compound	symmetry	case	method	remark	result	expt.
Sc3Pt2In	P4/mmm	-	PBEsol	-	volume 18.8 Å³/atom	-
NbAl	Fd-3m, #227	-	AM05	-	density of states within about 0.2 eV of the Fermi level 0.835 states/eV per atom	-
Pb4CdSTe4	R-3m, #166	+1.6% biaxial strain parallel to (0001), zero out-of-plane strain	HSE06	without LO-TO splitting	highest zone-center phonon 182 cm-1	-
3R-MoSSe	R3m	at 2 GPa	GFN1-xTB (tight binding)	doubtful: it relaxed to a cell whose proportions differ from the given one's by over 8%	lowest optical phonon at the zone centre (negative if imaginary) 174.2 cm⁻¹	-
AgZnHgI5	P1, #1	-	PBEsol	-	formation energy -0.53 eV/atom	-
ScIn2AlO6	C2/m	-	MACE-MPA-0 (machine-learned potential)	without LO-TO splitting	highest zone-center phonon 656 cm-1	-
CrPdNi4	F-43m, #216	-	PET-OMat-S (machine-learned potential)	not the ground state	lowest optical phonon at the zone centre (negative if imaginary) 50.66 cm⁻¹	-
ordered CdGeAs0.5P1.5	C2, #5	-	HISS	-	theoretical band gap 1.90 eV	-
Au4Ni3	I4/mmm, #139	-	r²SCAN	-	density of states within about 0.2 eV of the Fermi level 0.740 states/eV per atom; spin polarisation near the Fermi level -21.68 %; largest spin moment on one atom 0.749 μB	-
Ta2V2CN	P-3m1	-	r2SCAN+SOC	-	formation energy -0.82 eV/atom	-
orthorhombic lanthanum tantalate	-	-	LDA	-	formation energy -3.63 eV/atom	-
KMgBi	P4/nmm, #129	-	QSGW	-	theoretical band gap 1.28 eV	band gap = 0.02 eV (single crystal, 5.2 K, scanning tunnelling spectroscopy)